DFT results

Formula, Symmetry, Theory, Remark, E_f [eV atom⁻¹], observed
ordered ZnSn₀.₂₅Ge₀.₂₅Si₀.₅N₂, "P1, triclinic", PBEsol, doubtful: it includes the strain energy of another functional's geometry, -0.51, -
AlIn₅As₆, "Cm, monoclinic", PET-MAD-S 1.6+D3(BJ) (machine-learned potential), -, -0.40, -
ScBiAl2O6, R3, WC, -, -2.75, -
Mo₃Cr₂TiN₆, "P-31m, trigonal", PBE, -, -0.65, -
spinel cadmium gallate, -, PBE, -, -1.62, "formation enthalpy -1356 kJ/mol, or -2.007 eV/atom (298 K, Kubaschewski's thermochemical tables)"
Ni₂CdO₄, "Fd-3m, cubic", r2SCAN, doubtful: it includes the strain energy of another functional's geometry, -1.10, -
In₂CaSi₂, "P4mm, tetragonal", PW91, doubtful: it includes the strain energy of another functional's geometry, 0.07, -
GaAuLi₂, "F-43m, cubic", PET-MAD-S 1.6 (machine-learned potential), -, -0.52, -